Calculated properties

According to MACE-MPA-0 (machine-learned potential), WMo2 (space group P-1, No. 2) (remark: without LO-TO splitting) has a highest optical phonon frequency at Γ of 240 1/cm.

In the lab, CaSe (Fm-3m) shows a = 5.91 Å (host lattice for dilute Eu2+ doping). In the lab, unstrained CaSe (Fm-3m) shows a density of 3.8 g/cm³. According to r2SCAN, B1 CaSe (ε_[111] = +0.5%, uniaxial) has a lattice parameter a of 5.948 Å, a calculated density of 3.758 g cm⁻³, an average nearest-neighbor distance ⟨dNN⟩ of 2.974 Å, a distance from selenium to the closest atom in its first coordination shell of 2.974 Å, a first-shell Se bond distance (max.) of 2.974 Å and an average Poisson strain of -0.128 %.

According to SevenNet-0 (machine-learned potential), KCO3 (space group R-3c) has a lowest optical-branch frequency at the BZ center (negative for an imaginary mode) of 38.09 1/cm.

At the r2SCAN+D3(BJ) level, Sb4Se3 (space group R-3m, No. 166) (ε_[1-100] = -1%, uniaxial) shows a lowest optical-branch frequency at the BZ center (negative for an imaginary mode) of 25.51 1/cm.

According to r2SCAN+D4, Na4InI5 (space group Immm, No. 71) has a direction-averaged hole mass mh (harmonic mean) of 0.501 m_e.

At the PBEsol level, Mg2Zn3Se3Te2 (space group R3m, No. 160) shows a C13 of 31.68 GPa, a C33 of 91.64 GPa, a C44 of 14.37 GPa, a Poisson's ratio (Hill) of 0.332, an isotropic aggregate VP of 4.011 km s⁻¹ and a vt (polycrystal) of 2.010 km s⁻¹.

At the DD-RSH-CAM level, BeCdGeS3O (space group P1) (-2% biaxial strain in the (010) plane) shows a calculated electronic band gap of 3.52 eV.

At the r2SCAN+D3(BJ)-ATM level, AlSiO3 (space group P-31m, No. 162) shows a direction-averaged hole mass mh (harmonic mean) of 0.899 m_e and a highest phonon frequency at q = 0 for the cell used in the calculation of 854.4 1/cm.

At the r2SCAN level, RbK3Tl2I6 (space group C2) (remark: doubtful) shows a direction-averaged hole mass mh (harmonic mean) of 0.986 m_e.

According to rVV10, Hf3S3Se2Te (space group P3m1, No. 156) (+2.25% isotropic strain within the (0001) plane) (remark: without LO-TO splitting) has a highest optical phonon frequency at Γ of 290 1/cm.

At the HSE06 level, Ba6ZrTe3Se5 (space group Fmm2, No. 42) (remark: doubtful: it includes the strain energy of another functional's geometry) shows a formation energy from the elements of -2.00 eV/atom.

According to PET-MAD-S 1.6 (machine-learned potential), Zr2SiGe (space group Pmn21, No. 31) has a vt (polycrystal) of 3.469 km s⁻¹ and a Debye temperature from elastic constants of 434.9 K.

According to r2SCAN, In2GaAlSb2P2 (space group P1, No. 1) has an atomic volume of 27.0 A^3/atom.

At the SG4 level, GaAl4N2P3 (space group I-4m2, No. 119) (-1.6% isotropic strain within the (001) plane) shows an E_strained − E_unstrained of 3.834 meV per atom and an average in-plane stress (tensile positive) of -2.449 GPa.

Experiment gives PbHfO3 (Pbam) a volume of 13.97 Å³/atom (diffraction). At the r2SCAN+rVV10 level, PbHfO3 (space group R3m) shows an atomic volume of 14.1 A^3/atom.

According to HSE06+D3(BJ), InSbTeSSe (space group Pm, No. 6) has a formation energy from the elements of -0.22 eV/atom.